crystal & space group & case & experiment & functional & volume per atom [A^3/atom] \\
\hline
Au$_{3}$Fe & C2/m & - & - & DFT-PBEsol & 15.8 \\
SmFe9Zn2 & P63/mmc & - & - & DFT-PBE & 13.7 \\
CaSn$_{2}$Pb & P4/mmm & - & - & PET-OMat-S (machine-learned potential) & 28.3 \\
K$_{2}$YAuCl$_{6}$ & Fm$\bar{3}$m & - & - & PW91 & 30.6 \\
In2BSbAs2 & Imm2 & -2.25% biaxial strain in the (001) plane & - & DFT-PBEsol & 23.6 \\
ScIn$_{2}$Al$_{2}$N$_{5}$ & C2/m & - & - & DFT-PBE & 11.0 \\
layered perovskite Sr2RuO4 & I4/mmm & -0.8% biaxial strain in the (001) plane & unstrained Sr2RuO4 (I4/mmm): volume = 13.55 Å³/atom (100 K, diffraction) & MACE-MPA-0 (machine-learned potential) & 13.9 \\
Ge$_{4}$STe$_{3}$ & Pm & ε$_{biax}$ = +0.75% in the (001) plane & - & rev-vdW-DF2 & 26.8 \\
Pb$_{7}$GeO$_{8}$ & Cm & - & - & rev-vdW-DF2 & 18.6 \\
CoNi2Si6 & I4/mmm & at 4.5 GPa & - & PET-OMAD-S (machine-learned potential) & 12.4 \\
Hf$_{3}$ZrO$_{8}$ & P$\bar{4}$2m & ε$_{biax}$ = -0.5% in the (001) plane & - & DFT-PBEsol & 10.8 \\
HfTiOs2As2 & Amm2 & -1% biaxial strain in the (100) plane & - & PET-OMat-S (machine-learned potential) & 15.9 \\